Simulation summary

MgMoN2 (P63/mmc) by DFT (PBEsol) => lowest optical phonon at the zone centre (negative if imaginary) 121.6 cm⁻¹, mean electronic relative permittivity 11.51, long-wavelength refractive index (mean over directions) 3.393
PtScMg (Cmcm, no. 63), (001)-plane biaxial strain: -4.5%, cell clamped out of plane by DFT (PBEsol) => lowest optical phonon at the zone centre (negative if imaginary) 62.40 cm⁻¹
AlNaSe$_{2}$ (C2/c, no. 15) by HISS => lowest optical phonon at the zone centre (negative if imaginary) 62.16 cm⁻¹
Ta3Cr (Immm) by MACE-MPA-0 (machine-learned potential) => lowest optical phonon at the zone centre (negative if imaginary) 110.5 cm⁻¹
AlBN$_{2}$ (Pm, no. 6) by rev-vdW-DF2 => lowest optical phonon at the zone centre (negative if imaginary) 273.5 cm⁻¹, mean lattice thermal conductivity at 300 K 65.58 W/(m K), mean lattice thermal conductivity at 300 K with a single isotope of each element 66.30 W/(m K)
SnZnKRb (P2$_{1}$/m, no. 11) by DFT (PBEsol) => lowest optical phonon at the zone centre (negative if imaginary) 44.49 cm⁻¹
CdGa4P4Se (R3m) by PET-OMAD-S (machine-learned potential) => lowest optical phonon at the zone centre (negative if imaginary) 37.05 cm⁻¹
SnAu$_{2}$Zn (Fm-3m, no. 225) by HSE06 hybrid DFT => lowest optical phonon at the zone centre (negative if imaginary) 57.08 cm⁻¹
NiMo$_{2}$Si$_{2}$ (P4/mbm, no. 127) by DFT (PBEsol) => lowest optical phonon at the zone centre (negative if imaginary) 133.5 cm⁻¹
Ga4NAs3 (Amm2) by PET-OMAD-S (machine-learned potential) => lowest optical phonon at the zone centre (negative if imaginary) 38.58 cm⁻¹
CuLiSc$_{4}$ (Cmmm, no. 65) by HSE06 hybrid DFT => lowest optical phonon at the zone centre (negative if imaginary) 105.9 cm⁻¹
stannite copper zinc germanium sulfide, +1.6% strain applied along the [001] axis by r2SCAN meta-GGA => lowest optical phonon at the zone centre (negative if imaginary) 83.19 cm⁻¹
SrGaN (P4/nmm), -1% uniaxial strain along [100] by MACE-MPA-0 (machine-learned potential) => lowest optical phonon at the zone centre (negative if imaginary) 64.10 cm⁻¹
NiCrBaAs$_{2}$ (I-4m2, no. 119) by SevenNet-l3i5 (machine-learned potential) => lowest optical phonon at the zone centre (negative if imaginary) 64.54 cm⁻¹
Ti$_{2}$SbS (R3m, no. 160) by DFT (PBEsol) => lowest optical phonon at the zone centre (negative if imaginary) 151.5 cm⁻¹, resistivity from phonons at 300 K (in the basal plane) 26.92 μΩ cm, resistivity from phonons at 300 K (along c) 27.34 μΩ cm, electron-phonon coupling constant λ 0.406, electrons' mean free path at 300 K 5.096 nm
CoVSi (F-43m, no. 216), biaxially strained by +1.6% in the (001) plane by DFT-LDA => lowest optical phonon at the zone centre (negative if imaginary) 296.4 cm⁻¹
zinc aluminate spinel (Fd-3m, no. 227), -0.75% strain applied along the [111] axis by r²SCAN+D3(BJ) => lowest optical phonon at the zone centre (negative if imaginary) 195.5 cm⁻¹, mean electronic relative permittivity 3.211, long-wavelength refractive index (mean over directions) 1.792, birefringence (extraordinary less ordinary index) -0.005 [observed: unstrained ZnAl2O4 (Fd-3m): refractive index = 1.775 (powder, at 589 nm, grain immersion in white light)]
Al$_{3}$Ga$_{3}$As$_{2}$Sb$_{4}$ (P3m1, no. 156) by PET-MAD-S 1.6 (machine-learned potential) => lowest optical phonon at the zone centre (negative if imaginary) 32.04 cm⁻¹
nickel disilicide (NiSi$_{2}$) (Fm-3m, no. 225), +2.25% [110]/[001] shear strain by r2SCAN meta-GGA => lowest optical phonon at the zone centre (negative if imaginary) 307.5 cm⁻¹
Zn$_{8}$Se$_{5}$Te$_{3}$ (P3m1, no. 156) by Stillinger-Weber (force field) => lowest optical phonon at the zone centre (negative if imaginary) 24.19 cm⁻¹
Zn$_{3}$Au$_{2}$Pt (P4/mmm, no. 123), using the NiAu$_{2}$Zn$_{3}$ cell parameters by SevenNet-0 (machine-learned potential) => lowest optical phonon at the zone centre (negative if imaginary) 36.25 cm⁻¹
CdI2-type silicon disulfide, -0.5% strain applied along the [11-20] axis by rVV10 => lowest optical phonon at the zone centre (negative if imaginary) 221.3 cm⁻¹
tungsten monohydride (WH) (P6$_{3}$/mmc, no. 194), (0001)-plane biaxial strain: -4.5%, cell clamped out of plane by DFT-LDA => lowest optical phonon at the zone centre (negative if imaginary) 162.1 cm⁻¹
In3Al2P3As2 (Imm2) by MACE-MPA-0 (machine-learned potential) => lowest optical phonon at the zone centre (negative if imaginary) 54.26 cm⁻¹
BiRuTa (F-43m, no. 216) by DFT (PBEsol) => lowest optical phonon at the zone centre (negative if imaginary) 138.0 cm⁻¹, birefringence (extraordinary less ordinary index) 0.000
TaIn$_{2}$AsO$_{8}$ (Cmmm, no. 65), using the Ga$_{2}$TaAsO$_{8}$ cell parameters by r2SCAN meta-GGA => lowest optical phonon at the zone centre (negative if imaginary) -160.1 cm⁻¹, mean electronic relative permittivity 4.295, long-wavelength refractive index (mean over directions) 2.072
Ga3Al2AsSb4 (Imm2), -1.5% uniaxial strain along [010] by DFT (PBEsol) => lowest optical phonon at the zone centre (negative if imaginary) 43.66 cm⁻¹
Ag$_{2}$CaSrP$_{2}$ (P-3m1, no. 164) by DFT (PBEsol) => lowest optical phonon at the zone centre (negative if imaginary) 65.91 cm⁻¹
BaCsBr$_{3}$ (I4/mcm, no. 140) by DFT-LDA => lowest optical phonon at the zone centre (negative if imaginary) -31.00 cm⁻¹
MoTaSi$_{2}$C$_{4}$ (P3m1, no. 156), at 4 gigapascals by DFT (PBEsol) => lowest optical phonon at the zone centre (negative if imaginary) 60.73 cm⁻¹
BaN₄Sn₂Sr (I-4), uniaxial [110] strain of +0.5% by r2SCAN meta-GGA => lowest optical phonon at the zone centre (negative if imaginary) 105.0 cm⁻¹, mean electronic relative permittivity 6.064, long-wavelength refractive index (mean over directions) 2.463
Ga$_{2}$InAl$_{2}$As$_{5}$ (Cm, no. 8), biaxially strained by -1.2% in the (010) plane by PET-OMAD-S+D3(BJ) (machine-learned potential) => lowest optical phonon at the zone centre (negative if imaginary) 44.56 cm⁻¹